First-principles data

SrCaMg4O6 in C2/m ((001)-plane biaxial strain: +1%) was studied in HSE, where its d_max from Ca to its first coordination shell equals 2.658 Å and its strain perpendicular to the (001) plane equals -0.540 %.
Within SevenNet-l3i5+D3(BJ) (machine-learned potential), C4H10N2O2 in Pnma is found to have a mean atomic volume of 9.6 A^3/atom. When it is measured, the volume is 10.03 Å³/atom (293 K, diffraction).
Rh3CuAl4 in Pmmm was studied in vdW-DF-cx (remark: doubtful: it includes the strain energy of another functional's geometry), where its formation energy per atom equals -0.84 eV atom⁻¹.
Within HSE, BaHSeI in P6_3mc (lattice fixed to that of BaHSI) is found to have a calculated band gap Eg of 4.33 eV.
Within GGA-PBEsol, Mg6GaAl in P4/mmm is found to have a bulk modulus of 46 GPa.
Within GGA-PBEsol, FeCuP2O6 in R3 is found to have a total magnetic moment per atom of 0.50 μ_B/atom.
Ga2AlB2N5 in R3m was studied in TM, where its calculated direct band gap equals 3.208 eV.
MoN in P63/mmc was studied in HSE12, where its calculated band gap Eg equals 0.00 eV. In the lab, MoN (phase not stated) shows a band gap of 0 eV (a metal, no gap).
Within WC, Zr2TiGe6 in C222 is found to have a calculated band gap Eg of 0.00 eV.
FeC4N6 in P4_2/mnm was studied in PET-OMat-S+D3(BJ) (machine-learned potential), where its bulk modulus equals 71 GPa.
NaHfPO5 in C2/c was studied in HSE, where its calculated band gap Eg equals 6.44 eV.
Within r²SCAN, Zr8Pt in I4/mmm is found to have an electronic density of states near the Fermi level (within about 0.2 eV) of 1.425 states/eV per atom.
Within HSE, ZnCu2SiTe3S in Pc is found to have an energy at which optical absorption first reaches 10 per micrometre of 2.673 eV, an optical reflectivity at a wavelength of 589 nm of 28.76 %, a real refractive index (589 nm) of 3.293, a 589 nm extinction coefficient of 0.243, a real refractive index (193 nm) of 2.108 and a 193 nm extinction coefficient of 2.255.
Within MVS, C14H24Ge2 in C2/m (remark: doubtful) is found to have a hole conductivity effective mass (directional harmonic mean) of 6.630 m_0.
hexagonal dieuropium trioxide was studied in MACE-MPA-0 (machine-learned potential), where its mean atomic volume equals 15.0 A^3/atom. In the lab, Eu2O3 (Ia-3) shows a volume of 16.05 Å³/atom (diffraction).
Within HSE, Mg2ZnHgSe4 in Cm (under uniaxial strain of -2% in the [100] direction) is found to have a calculated band gap Eg of 2.05 eV.